Computed values

We ran GGA-PBEsol on K2PtS2 in Immm (+3% biaxial strain in (010), no Poisson relaxation) (remark: without LO-TO splitting) and found that its top optical phonon is 339 cm-1.
When Li2TlPBr6 in R-3 is calculated with MACE-MPA-0 (machine-learned potential), the energy of formation is -1.04 eV/atom.
When TiNbMoCo in F-43m is calculated with BEEF-vdW, the volume is 15.1 Å³/atom.
When Li2BaCaSb2 in P-3m1 (using the Li2BaCaAs2 cell parameters) is calculated with r2SCANh, the calculated band gap is 0.80 eV.
We ran WC on Y2ScCu3O6 in C2/m and found that its calculated band gap is 2.50 eV.
When InGa3P3Sb in Pm is calculated with LDA, the calculated band gap is 0.00 eV.
We ran EAM (force field) on CoNi2Pt3Cu6 in C2/m and found that its transverse speed of sound in a polycrystal is 1.950 km/s and its elastic Debye temperature is 284.2 K.
When WO3 in P-421m (biaxially strained by -0.75% in the (001) plane) is calculated with WC, the calculated band gap is 0.74 eV. As measured, unstrained WO3 (phase not stated) has a band gap of 2.7 eV (indirect, approximate).
When Bi2Cl2I3Br in P1 is calculated with rVV10 (remark: without LO-TO splitting), the top optical phonon is 193 cm-1.
We ran GGA-PBEsol on PNSe in P32 and found that its calculated smallest direct gap is 1.895 eV.
We ran GGA-PBEsol on SiO2 in I-4 and found that its highest zone-centre vibration of the computed cell is 1160 cm⁻¹.
When SrAlB2O6 in R-3 is calculated with r²SCAN, the density of states within about 0.2 eV of the Fermi level is 0.780 states/eV per atom.
When chlorargyrite (AgCl) (+1.6% [111] uniaxial strain) is calculated with GFN1-xTB (tight binding), the volume is 21.7 Å³/atom. Measurements on unstrained AgCl (Fm-3m) find a volume of 21.33 Å³/atom (diffraction).
When M'-GdTaO4 is calculated with optB86b-vdW+U, the net moment is 1.17 μB/atom. Measurements on GdTaO4 (C2/c) find a saturation moment per atom of 1.147 μB (powder, saturating magnetisation at 2 K and 9 T).
We ran GGA-PBEsol on Mg4Zn3O7 in I4/mmm (biaxially strained by -3% in the (001) plane) and found that its energy relative to the unstrained cell is 18.20 meV/atom and its mean in-plane stress, positive in tension is -10.80 GPa.
We ran HSEsol on Cu3In in Pm-3m and found that its density of states within about 0.2 eV of the Fermi level is 0.219 states/eV per atom and its mean Fermi velocity is 14.46 10⁵ m/s.
When BaAl2AgSi in I4mm is calculated with PET-OMAD-S (machine-learned potential), the energy of formation is -0.35 eV/atom.
We ran GGA-PBEsol on FeAuNi in I4mm and found that its lowest optical phonon at the zone centre (negative if imaginary) is 114.1 cm⁻¹.
We ran r2SCAN+SOC on Zn5AuCu2 in I4/mmm (using the Pd5AuCu2 cell parameters) and found that its density of states within about 0.2 eV of the Fermi level is 0.240 states/eV per atom.
When tetragonal SiS2 in I-42d (-1.6% biaxial strain in the (100) plane) is calculated with MACE-MPA-0 (machine-learned potential), the energy relative to the unstrained cell is 2.702 meV/atom and the mean in-plane stress, positive in tension is -1.205 GPa.
We ran GFN1-xTB (tight binding) on ZrTiSe5S in Pm and found that its volume is 19.7 Å³/atom.
We ran N12 on Zn2SO in Pm and found that its mean electron mass is 0.20 m_e.
When Hf2NbIrO8 in Cmm2 is calculated with r²SCAN, the energy of formation is -2.82 eV/atom.
We ran MACE-MPA-0 (machine-learned potential) on HgZn3S2Se2 in Pm (+2% [100] uniaxial strain) and found that its lowest optical phonon at the zone centre (negative if imaginary) is 32.06 cm⁻¹.